Calculated properties

crystal & space group & system & theory & remark & calculated band gap [eV] & expt. \\
\hline
NaHCl2 & Pnnm & +4.5% uniaxial strain along [010], other dimensions held & vdW-DF-cx & - & 5.87 & - \\
monoclinic ordered SnS$_{1.5}$Se$_{0.5}$ & No. 12 & - & r2SCAN+rVV10 & - & 0.98 & - \\
tetragonal MgZrCoRh intermetallic & No. 111 & on the lattice of MgZrRuRh & HSEsol+SOC & - & 0.00 & - \\
monoclinic Mn$_2$PtNi$_6$ intermetallic & No. 12 & - & LDA (VWN) & - & 0.00 & - \\
monoclinic yttrium scandium gallium oxide (Y$_3$ScGa$_4$O$_{12}$) & No. 6 & - & DFT (PBEsol) & - & 4.03 & - \\
tetragonal Ti$_3$Mo$_2$Al intermetallic & No. 123 & - & DFT-LDA & - & 0.00 & - \\
orthorhombic uranium vanadium carbide (UVC$_2$) & No. 62 & +0.75% uniaxial strain along [001] & HSE06 hybrid DFT & - & 0.00 & - \\
monoclinic GeAsS$_3$ & No. 12 & - & HSE06 hybrid DFT & - & 2.27 & - \\
rhombohedral SbN$_3$ & No. 146 & - & r2SCAN meta-GGA & - & 0.69 & - \\
MgIn2SnO6 & P-6m2 & - & DFT-LDA & doubtful: the gap is so narrow that the bands may be crossed or inverted & 0.12 & - \\
cubic perovskite NiTlF$_3$ & - & +2% biaxial strain in the (110) plane & HSE06 hybrid DFT & - & 4.38 & - \\
monoclinic vanadium tin telluride (V$_2$Sn$_3$Te$_{10}$) & No. 12 & - & HSE06+D3(BJ) & - & 0.00 & - \\
tetragonal NbSrNO$_2$ & No. 123 & - & revPBE0 & - & 1.77 & NbSrNO2 (alloy, I4/mcm): band gap 1.9 eV (optical absorption edge) \\
monoclinic C$_6$H$_4$O$_4$ & No. 14 & - & rVV10 & - & 2.39 & - \\
tetragonal gadolinium molybdenum oxide (Gd$_2$MoO$_2$) & No. 139 & -1% uniaxial strain along [001] & r2SCAN meta-GGA & - & 0.00 & - \\
trigonal Sn$_2$As$_2$Te$_5$ & No. 164 & -1.5% biaxial strain in the (0001) plane, other dimensions held & HSE06 hybrid DFT & doubtful & 0.34 & - \\